DFT results

P4SeO7 (space group P-1), at 2 GPa; TASK; electron band mass: 0.99 mₑ
TaW2Re4 (space group I4mm); HSE06; density of electronic states g(E) within roughly 0.2 eV on either side of the Fermi level: 0.538 states/eV per atom
Sc2InGaO6 (space group R3), R3 order with 67% unlike pairs; LDA (remark: doubtful: it includes the strain energy of another functional's geometry); formation energy: -2.9 eV per atom
HfMoWN3 (space group Imm2), at 2.5 GPa; SOGGA; density of electronic states g(E) within roughly 0.2 eV on either side of the Fermi level: 0.536 states/eV per atom
AgPAsN (space group C2); SevenNet-l3i5 (machine-learned potential); V/N: 16 A^3/atom
Cu2SnAs2 (space group I-42d); PBEsol+D3; density of electronic states g(E) within roughly 0.2 eV on either side of the Fermi level: 0.082 states/eV per atom
B2S2O9 (space group C2); HSE06+D3; electron band mass: 0.60 mₑ
Na2Sc2As2O (space group I4/mmm), +2.4% uniaxial strain along [001]; PBEsol; calculated E_g: 0.0 eV
La2Rh3Cd (space group R-3m), on the lattice of La2Rh3Zn; PET-MAD-S 1.6 (machine-learned potential); G_Hill: 46.84 GPa; Young's modulus (Voigt–Reuss–Hill average): 126.7 GPa; elastic constant C11: 194.4 GPa; elastic constant C12: 76.94 GPa; elastic constant C13: 131.3 GPa; elastic constant C33: 285.4 GPa
ZrHfSe2Te2 (space group P2/m), -1.5% uniaxial strain along [100]; r²SCAN+rVV10+SOC; V/N: 28 A^3/atom
Sb2PTe3 (space group Cm), -1% uniaxial strain along [001]; r²SCAN+D3(BJ); strain energy per atom: 0.374 meV/atom; uniaxial stress (tension positive): -0.368 GPa
Cu3Au-type TiIr3, at 2 GPa; HISS+SOC; elastic constant C44: 290.1 GPa; isotropic Poisson ratio (VRH): 0.241; longitudinal wave velocity of the polycrystalline aggregate: 5.935 km/s; aggregate shear-wave velocity V_S: 3.467 km/s; Debye characteristic temperature from elastic data: 476.3 K
MnGeF4 (space group R-3m); HSE06; magnetic moment per atom: 0.8 μ_B/atom
C8H8N2O2 (space group C2/c), at 4.5 GPa; HSE06+D3(BJ); V/N: 8 A^3/atom [lab value: C8H8N2O2 (C2/c) at ambient pressure: volume = 9.38 Å³/atom (133 K, diffraction)]
Ca2Li2STeF2 (space group P4mm); rev-vdW-DF2; formation energy: -2.5 eV per atom
CoCu4Al7 (space group Cmm2); MACE-MPA-0 (machine-learned potential) (remark: without LO-TO splitting); highest phonon wavenumber at q = 0 (without LO–TO splitting): 354 cm^-1
Sr2NiO2Br2 (space group I4/mmm), spins alternating (101) planes; HSE06+D3(BJ); magnetic moment per atom: 0.0 μ_B/atom
Ta3ZnN (space group Cmcm), at 4 GPa; HISS; density of electronic states g(E) within roughly 0.2 eV on either side of the Fermi level: 0.242 states/eV per atom
ScSeF (space group C2/m); rev-vdW-DF2; K_0: 72 GPa
CaO (space group Pm-3m); HSE06; calculated minimum direct band gap: 4.824 eV; directional harmonic mean hole mass ⟨1/m_h*⟩⁻¹: 0.724 mₑ [lab value: CaO (phase not stated): smallest direct gap = 6.88 eV (2 K, at X)]
C2ZnN2Te2 (space group C2/m), at 0.5 GPa; HSE06+D3; calculated E_g: 1.4 eV
BaGa2Se4 (space group Cccm); HSE06; calculated minimum direct band gap: 2.993 eV
Mg2HgMnTe4 (space group P3m1); WC (remark: not the ground state); directional harmonic mean hole mass ⟨1/m_h*⟩⁻¹: 0.233 mₑ; max. atomic spin moment m_s: 4.173 Bohr magnetons
HfS2 (space group R-3m); r²SCAN+rVV10; G_Hill: 23.56 GPa; Young's modulus (Voigt–Reuss–Hill average): 58.85 GPa; elastic constant C11: 152.9 GPa; elastic constant C12: 30.54 GPa; elastic constant C13: 9.24 GPa